Computed values

orthorhombic CdHgZnTe<sub>3</sub> [Imm2, orthorhombic], (010)-oriented surface, 6.9 Å thick by HSE06@PBE -> calculated band gap 1.81 eV
orthorhombic AuAg<sub>3</sub> [Pmmn, orthorhombic], (001)-oriented surface, 14.9 Å thick by DFT (PBE) -> calculated band gap 0.00 eV
Ga2PAs [P3m1], (11-20) surface, 3.9 Å film by revPBE -> calculated band gap 1.97 eV [measured: bulk Ga2PAs (alloy, F-43m): band gap = 2.0 eV (300 K)]
ZnTe (zinc telluride), (110)-oriented surface, 8.7 Å thick by PBE+D3(BJ) -> calculated band gap 1.75 eV [measured: bulk ZnTe (zinc blende, F-43m): band gap = 2.25 eV]
InAs (indium monoarsenide) by HSE06 hybrid DFT -> calculated band gap 0.22 eV [measured: band gap = 0.36 eV (zinc blende)]
trigonal Cr<sub>2</sub>C (dichromium carbide) [P-3m1, trigonal], (10-10)-oriented surface, 9.7 Å thick by DFT (PBEsol) (remark: doubtful) -> calculated band gap 0.00 eV
rhombohedral InAlPSb [R3m, rhombohedral], (11-20)-oriented surface, 4.3 Å thick by r2SCAN+D3(BJ) -> calculated band gap 1.96 eV
monoclinic ScNbS<sub>4</sub> [P2/m, monoclinic] by optB88-vdW -> calculated band gap 0.00 eV